First-principles data

1. SnNbSc (P4/nmm, No. 129): OFR2 calculated band gap 0.00 eV
2. ZrYO2 (P4/mmm, No. 123): OFR2 formation energy -2.64 eV per atom
3. AlBr2I (P-1, No. 2): rVV10 lowest optical phonon at the zone centre (negative if imaginary) 22.01 cm⁻¹
4. VMgAsO2F8 (Cm, No. 8), constrained to the MgNbVO2F8 lattice: HSE06+D3(BJ) (remark: without LO-TO splitting) highest zone-center phonon 1180 cm⁻¹
5. Rb6OPo2 (P-3m1, No. 164): GGA-PBEsol elastic constant C33 23.44 GPa, elastic constant C44 7.50 GPa, Poisson's ratio (Hill average) 0.252, longitudinal speed of sound in a polycrystal 2.366 km/s, transverse speed of sound in a polycrystal 1.363 km/s, elastic Debye temperature 134.2 K
6. Pb2SiS4 (lead thiosilicate) (Ama2, No. 40): PET-OMAD-S (machine-learned potential) volume 23.9 Å³ per atom; vs experiment: Pb2SiS4 (P21/c): volume = 24.43 Å³/atom (diffraction)
7. AgAl5 (Pmmm): r²SCAN (remark: without LO-TO splitting) highest zone-center phonon 325 cm⁻¹
8. CsSiH3 (P21/m, No. 11): PET-OMAD-S (machine-learned potential) formation energy -0.18 eV per atom
9. Al3Cu2 (P-3m1, No. 164): r²SCAN volume 14.5 Å³ per atom
10. BiAu3Se4 (I-42m, No. 121): r2SCAN+rVV10 volume 27.2 Å³ per atom
11. SrMg3 (Fm-3m, No. 225): GGA-PBEsol longitudinal speed of sound in a polycrystal 4.448 km/s, transverse speed of sound in a polycrystal 2.462 km/s, elastic Debye temperature 270.4 K
12. AuRb4HCl2 (P2/m, No. 10): MACE-MPA-0 (machine-learned potential) formation energy -1.12 eV per atom
13. NiYB2 (Amm2, No. 38): PET-OMat-S (machine-learned potential) (remark: without LO-TO splitting) highest zone-center phonon 988 cm⁻¹
14. ordered Sc0.5Ga0.25Al0.25N (P4mm, No. 99): HSE06 calculated smallest direct gap 1.382 eV
15. PdPtCo2Si2 (P4mm, No. 99), +2.25% uniaxial deformation along [110]: r²SCAN lattice constant a 3.595 Å, lattice constant c 5.882 Å, density 10.39 g/cm³, mean distance to the nearest neighbour 2.292 Å, shortest distance from Pd to its first shell of neighbours 2.356 Å, longest distance from Pd to its first shell of neighbours 3.017 Å
16. VZrC (Cmmm, No. 65), constrained to the TiVC lattice: HISS density of states within about 0.2 eV of the Fermi level 0.330 states/eV per atom